TaNbN<sub>2</sub> (P-6) by DFT-PBEsol → volume 11 Å3/atom
YAlO<sub>3</sub> (R-3c), started as R3c by optB88-vdW → volume 10 Å3/atom [experimental value: YAlO3 (P63/mmc): volume 12.34 Å³/atom (diffraction)]
Co<sub>3</sub>AlB<sub>2</sub> (P6<sub>4</sub>22) by DFT-PBE → volume 10 Å3/atom
GeSc<sub>2</sub>Se<sub>2</sub>Te<sub>2</sub> (C2) by DFT-PBEsol → volume 26 Å3/atom
hexagonal FeTe (P63/mmc), +0.5% uniaxial strain along [0001] by DFT-PBEsol → volume 17 Å3/atom [experimental value: unstrained FeTe (P63/mmc): volume 17.67 Å³/atom (diffraction)]
Pb<sub>2</sub>SeTe (R-3m) by SevenNet-0 (machine-learned potential) → volume 33 Å3/atom
WMoO<sub>6</sub> (Amm2) by DFT-PBE → volume 14 Å3/atom
Ni<sub>3</sub>Cu<sub>3</sub>Sn<sub>2</sub> (Pmm2), -1% uniaxial strain along [001] by DFT-PBEsol → volume 13 Å3/atom
NaNbS<sub>2</sub> (P6<sub>3</sub>/mmc) by PW91 → volume 18 Å3/atom [experimental value: volume 17.81 Å³/atom (diffraction)]
TaWN<sub>2</sub> (Imm2) by MACE-MPA-0 (machine-learned potential) → volume 10 Å3/atom
Ba<sub>2</sub>MnNiO<sub>6</sub> (P4/mmm), +0.5% uniaxial strain along [110] by PET-OMat-S (machine-learned potential) → volume 13 Å3/atom
hcp Sr (P6<sub>3</sub>/mmc) by PBE+D3 → volume 54 Å3/atom [experimental value: Sr (Fm-3m): volume 56.32 Å³/atom (diffraction)]
GeSi<sub>3</sub>C<sub>6</sub> (R3m) by rev-vdW-DF2 → volume 10 Å3/atom
ZrSnSe<sub>4</sub> (I-4), +1.5% biaxial strain in the (110) plane by DFT-PBEsol → volume 31 Å3/atom
RuCu<sub>4</sub> (R-3m) by DFT-PBEsol → volume 12 Å3/atom
Ba<sub>2</sub>LaTaO<sub>6</sub> (C2/m), +1% biaxial strain in the (001) plane by PET-OMAD-S (machine-learned potential) → volume 16 Å3/atom
TiO2 (P3221), -0.75% biaxial strain in the (0001) plane by GFN1-xTB (tight binding) → volume 17 Å3/atom [experimental value: unstrained TiO2 (P42/mnm): volume 10.39 Å³/atom (diffraction)]
Mo2Pt4NiSi5 (Pm), +2% uniaxial strain along [001] by DFT-PBEsol → volume 15 Å3/atom
Ti2SiGe (C2/m), -2.4% biaxial strain in the (010) plane by MACE-MPA-0 (machine-learned potential) → volume 15 Å3/atom
CdCu<sub>2</sub>O<sub>3</sub> (P3m1), -1.6% biaxial strain in the (0001) plane by SevenNet-l3i5 (machine-learned potential) → volume 13 Å3/atom
CdAlGaTe<sub>4</sub> (I-4) by DFT-PBE → volume 34 Å3/atom
Lu<sub>2</sub>Ge<sub>2</sub>O<sub>5</sub> (P-3m1) by DFT-PBEsol → volume 15 Å3/atom
CsCl-type LiBr by vdW-DF2 → volume 23 Å3/atom [experimental value: LiBr (Fm-3m): volume 20.81 Å³/atom (diffraction)]
Ta6C5 (C2/m) by DFT (r2SCAN) → volume 12 Å3/atom